Calculated properties

[PBE] Cr2Nb2CN (space group P4mm, tetragonal), substitutional iron impurity at the chromium site (next to 1 C), 1 in 8: density of states within about 0.4 eV of the Fermi level = 0.503 states/eV per atom, spin polarisation near the Fermi level = 4.95 %, net spin moment of the cell = 1.41 μB, largest spin moment on one atom = 1.176 μB
[PBEsol] Al5B2P7 (space group Cm), neutral P vacancy (next to 2 B), 28-atom cell (remark: doubtful: it relaxed to a cell whose proportions differ from the given one's by over 8%): net spin moment of the cell = 0.372 μB, largest spin moment on one atom = 0.043 μB
[LDA] Cd2SSe(11-20) slab (space group R3m, rhombohedral), 8.6 Å film (remark: doubtful: it includes the strain energy of another functional's geometry): surface energy = 0.44 J/m²
[PBEsol] IrPt(11-20) slab (space group R-3m, rhombohedral), 5.5 Å film: work function = 5.37 eV
[PET-OMAD-S+D3(BJ) (machine-learned potential)] HfSSe (space group C2/m, monoclinic), atomically thin sheet, 3 layers: cleavage energy = 0.72 J/m²
[HSE06] CaH2 (space group Fm-3m), (110) surface, 5.7 Å film: theoretical smallest direct gap = 2.501 eV
[PBE] Heusler Co2FeGe: net magnetic moment = 1.35 μB per atom [measured: saturation moment per atom 1.42 μB (polycrystal, saturation magnetisation at 5 K)]
[EAM (force field)] AuCu (space group Pmmn), (100) surface, 7.0 Å film: surface energy = 1.64 J/m²
[HSEsol] ZnTe (space group F-43m), (110) surface, 10.9 Å film: theoretical smallest direct gap = 2.401 eV [measured: bulk ZnTe (cubic, F-43m): band gap 2.25 eV (300 K)]
[PBE] In2GaAsSb2 (space group Imm2), (010) surface, 20.2 Å film (remark: doubtful: the k-points may have missed a band edge, or a crossing of bands): electron affinity = 4.48 eV
[rev-vdW-DF2] gamma-YDS (space group P21/c, monoclinic): theoretical smallest direct gap = 5.004 eV
[PBEsol] corundum-type indium sesquioxide(0001) slab, 4.9 Å film: theoretical smallest direct gap = 1.209 eV [measured: bulk In2O3 (cubic bixbyite, Ia-3): band gap 2.7 eV (single crystal, photoemission)]
[LDA] Mn2Cu4SiGeS8 (space group Pm, monoclinic) (remark: doubtful: it includes the strain energy of another functional's geometry): energy of mixing from Cu2MnGeS4 and Cu2MnSiS4 in the Pmn21 structure = 1.044 meV/atom
[WC] GaAl3O6 (space group Cm, monoclinic): theoretical band gap = 3.65 eV [measured: GaAl3O6 (alloy, R-3c): band gap 7.88 eV (film, XPS energy-loss onset)]
[HSE06@PBE] Hg3AsSe4I (space group P63mc, hexagonal), atomically thin sheet, 2 layers: theoretical smallest direct gap = 2.055 eV
[r²SCAN] ZrHfN2(010) slab (space group C2/m, monoclinic), 7.9 Å film: work function = 4.02 eV